{"compound": "CoNi₃Si₄", "space_group": "R3", "system": "under biaxial strain of -1% in the (0001) plane", "method": "DFT-PBEsol", "unit-cell parameter a [angstrom]": 6.229, "lattice parameter c [angstrom]": 7.722, "density ρ [g/cm³]": 6.669, "⟨dNN⟩ [angstrom]": 2.322, "minimum first-shell distance around Ni [angstrom]": 2.325, "longest Ni–X distance (X = first-shell neighbor) [angstrom]": 2.755}
{"compound": "WSTe", "space_group": "P-3m1", "method": "DFT (LDA)", "softest optical mode frequency at q = 0 (negative if unstable) [cm⁻¹]": 29.96}
{"compound": "MnVN₂Br₂", "space_group": "P-6m2", "method": "DFT (LDA)", "DOS within ~0.2 eV of EF [states/eV per atom]": 0.569, "electron spin polarization in an energy window around EF [%]": 26.87, "highest spin magnetic moment among all atomic sites [μ_B]": 4.096}
{"compound": "RePt₂Ni", "space_group": "P4/mmm", "method": "PET-OMat-S (machine-learned potential)", "remark": "without LO-TO splitting", "highest-frequency Γ mode without LO–TO splitting [cm⁻¹]": 183}
{"compound": "WMo3N4", "space_group": "P3m1", "system": "-0.8% biaxial strain in the (0001) plane", "method": "DFT (LDA)", "strain perpendicular to the (0001) plane [%]": 0.468}
{"compound": "thortveitite-type Mg₂As₂O₇", "method": "PET-MAD-S 1.6 (machine-learned potential)", "volume [Å³/atom]": 12, "experimental value": "volume = 11.77 Å³/atom (diffraction)"}
{"compound": "CdGa₂Bi₂", "space_group": "Cmmm", "method": "DFT-r2SCAN", "volume [Å³/atom]": 27}
{"compound": "MgO", "method": "GW (G₀W₀@PBE)", "calculated energy band gap [eV]": 7.2, "experimental value": "band gap = 7.8 eV (rock-salt, approximate)"}